First-principles data

At the r2SCAN level, orthorhombic DyMnSi [Pnma] (spin polarisation off) shows a mass density of 7.93 g/cm³ and a density of states at the Fermi level of 0.819 per eV per atom.

At the HSE06 level, rhombohedral RbLaS2 [R-3m] shows a theoretical band gap Eg of 3.5 eV. Experimentally, RbLaS2 (R-3m) has a band gap of 3.84 eV (doped, band edge in photoluminescence excitation).